We ran HSE06 hybrid DFT on Ta incorporated on the vanadium sublattice in VRb2As2 (space group #72) (on 1 of 6 sublattice sites) and found that its calculated largest energy gap near the Fermi level is 0.485 eV, its calculated energy separation between the highest filled and lowest empty states is 0.485 eV, its net magnetic moment of the simulation cell (spin only) is 6 μ_B and its largest on-site spin moment is 1.948 μ_B.

When HgMg3S4 (space group #31) is calculated with r2SCAN0, the calculated largest energy gap near the Fermi level is 4.240 eV and the calculated energy separation between the highest filled and lowest empty states is 4.240 eV.

When Sn2Ge3Se4Te (space group #8) is calculated with PET-MAD-S 1.6 (machine-learned potential), the average volume per atom is 26.6 Å³/atom.

When a sheet of SnAt2 (space group P63mc) (2 layers) is calculated with r2SCAN meta-GGA, the valence band maximum below the vacuum level is 5.47 eV.

We ran PET-OMat-S (machine-learned potential) on Ag6Y2Ca (space group #191) and found that its incompressibility is 56 GPa.

We ran HSE06 hybrid DFT on AgMg3Ca2(10-10) (space group #194) (slab thickness = 10.5 Å) and found that its density of states within about 0.2 eV of the Fermi energy is 0.621 states/eV per atom.

We ran HSE06 hybrid DFT on a neutral Ba vacancy in Ba2Sr8Mg (space group P4/mmm) (33-atom cell) and found that its density of states within about 0.4 eV of the Fermi energy is 1.214 states/eV per atom.

When Au4Pd2Ti(100) (space group #12) (slab thickness = 13.5 Å) is calculated with PET-OMAD-S (machine-learned potential), the surface formation energy is 1.55 J m⁻².

When P incorporated on the S sublattice (site 5 of 5) in Zr2Hf2S5Se3 (space group #156) (on 1 of 15 sublattice sites) is calculated with r2SCAN+D3(BJ)-ATM (remark: doubtful: the cell isn't fully relaxed), the energy of substitution is 3.04 eV.

When NaNbO3 (space group Pm-3m) is calculated with DFT (PBEsol), the average volume per atom is 12.3 Å³/atom. Experimentally, it has a volume of 12.24 Å³/atom (diffraction).

When Co3Ta (space group #139) is calculated with r2SCAN meta-GGA, the E_f is -0.05 eV per atom.

When Zn3NiPt (space group #15) is calculated with HSE06 hybrid DFT (remark: doubtful: it includes the strain energy of another functional's geometry), the E_f is -0.41 eV per atom.